Simulation summary

With GGA-PBEsol, we obtain for the MoRuGe4(100) surface in P2_1/m, #11 (12.6 Å thick film) a computed E_gap of 0.00 eV.
With r²SCAN, we obtain for SrAg2SnS2Se2 in C2, #5 a computed E_gap of 0.40 eV.
With HSE, we obtain for the LaAu3Ge(010) surface in Cm, #8 (9.7 Å thick film) a computed E_gap of 0.00 eV.
Calculations on the MgScCuZn(110) surface in F-43m, #216 (4.5 Å thick film) with HSE yield a computed E_gap of 0.00 eV.
With HISS, we obtain for Fe4CoSi in P4/mmm, #123 a computed E_gap of 0.00 eV.
With HSEsol, we obtain for the (100) surface of Mg3SnSe4 in I-42m (6.1 Å film) a computed E_gap of 1.74 eV.
Calculations on Pb4CdTe3S2 in Imm2, #44 with HSE yield a computed E_gap of 0.73 eV.
With HSE, we obtain for the SrZn2Al5(010) surface in Immm, #71 (11.0 Å thick film) a computed E_gap of 0.00 eV.
With HISS, we obtain for HgIn4As4Se in R3m, #160 a computed E_gap of 0.56 eV.
Calculations on the Ag4SbSe4(110) surface in C2/m, #12 (11.0 Å thick film) with HSE yield a computed E_gap of 0.00 eV.
Calculations on the Cu3Sn(11-20) surface in P6_3/mmc, #194 (13.7 Å thick film) with r²SCAN yield a computed E_gap of 0.00 eV. In the lab, bulk Cu3Sn (Cmcm) shows a band gap of 0 eV (metallic, no gap).
Calculations on the In5P4Sb(010) surface in Cm, #8 (8.5 Å thick film) with HSE yield a computed E_gap of 1.80 eV.